Calculated properties

GaSiO3 in P-31m by DSH -> theoretical band gap 7.0 eV
Lu3Pd6Ag2Au in C2/m by r2SCAN -> mean atomic volume 17 Å³/atom
CsF6LiPd in P312 by DD-RSH-CAM -> theoretical E_g (direct) 9.061 eV
Al3InN5Sc in R3m, +2.4% strain applied along the [0001] axis by LDA -> theoretical E_g (direct) 1.427 eV
MgPdSr in P-6m2, at the lattice parameters of SrPdIn by r2SCAN -> theoretical band gap 0.0 eV
Sn2S2SeTe in P3m1 by r2SCAN+rVV10 -> mass density 5.387 g/cc, mean nearest-neighbor separation 2.692 angstrom, a-axis lattice constant 3.806 angstrom, lattice constant c 12.48 angstrom, average Sn-site bond length (6 nearest neighbors) 2.708 angstrom
GaHfMgRh in F-43m by r2SCAN (remark: without LO-TO splitting) -> ω_max(Γ) 276 1/cm
strontium aluminate in C2, (010)-plane biaxial strain: +0.75% by r2SCAN -> lowest q = 0 optical phonon frequency ν_opt (minus sign if imaginary) 74.80 1/cm, orientationally averaged electronic relative permittivity ε_r,∞ 2.747, isotropically averaged refractive index n(λ → ∞) 1.657 [experiment: unstrained SrAl2O4 (P21): refractive index 1.663 (at 589 nm, greatest principal value)]
CdCl6Cs2Sr in Fm-3m by r2SCAN+D4 -> formation energy per atom -2.3 eV atom⁻¹
AgPd3 in Pm-3m by r2SCAN -> a-axis lattice constant 3.952 angstrom, mass density 11.49 g/cc, mean nearest-neighbor separation 2.794 angstrom, minimum first-shell distance around Ag 2.794 angstrom, largest Ag–ligand distance in the first coordination shell 2.794 angstrom
ordered Mg0.25Cd0.75Te in P3m1, +1% strain applied along the [1-100] axis by r2SCAN -> mean atomic volume 35 Å³/atom
LaNbO6Sr2 in C2/m by r2SCAN -> mean atomic volume 15 Å³/atom
Al2NP in P3m1 by HSE06 -> mean atomic volume 15 Å³/atom
CsRbThPbS4 in P2/m by PBEsol -> theoretical band gap 1.8 eV
S2SeSn4Te in P4mm by LDA -> mean atomic volume 26 Å³/atom
moganite (silica), (100)-plane biaxial strain: +3% by r2SCAN -> mean atomic volume 13 Å³/atom [experiment: unstrained SiO2 (C2/c): volume 12.67 Å³/atom (298 K, diffraction)]
MgCd2SeTe2 in Cm, at 8 GPa by evGW0@PBEsol -> theoretical band gap 2.4 eV
indium nitride in F-43m by r2SCAN -> highest zone-center phonon frequency of the computed cell 573.0 1/cm
Cu2Zn3O5 in R3m by SevenNet-0 (machine-learned potential) -> bulk modulus 127 GPa
magnesium orthosilicate in P-3m1, (0001) plane strained biaxially by +1.5%, remaining dimensions unchanged by PET-OMat-S (machine-learned potential) -> strain energy 3.456 meV per atom, avg. in-plane stress (+ = tension) 3.299 GPa
ordered CdS0.8Se0.2 in Cm by r2SCAN -> a-axis lattice constant 13.90 angstrom, lattice parameter b 4.192 angstrom, lattice constant c 10.27 angstrom, mass density 4.907 g/cc, mean nearest-neighbor separation 2.555 angstrom, interaxial angle β in the conventional cell 119.5 °
Al2InN3 in Cmc21 by r2SCAN (remark: without LO-TO splitting) -> ω_max(Γ) 729 1/cm
orthorhombic silicon diselenide, external pressure of 1 GPa by PET-MAD-S 1.6+D3(BJ) (machine-learned potential) -> mean atomic volume 26 Å³/atom [experiment: SiSe2 (Ibam) at ambient pressure: volume 28.28 Å³/atom (diffraction)]
BiLaLi2S2Se2 in P2/m by PBEsol -> S-wave velocity of the polycrystalline material 2.081 km s⁻¹, elastic-constant Debye temperature T_D 242.9 K